Ce2Rh3Ge5 (Ibam): theory against experiment

Band gap: calculated: r2SCAN meta-GGA 0.00 eV | experiment: 0 eV (a metal, no gap)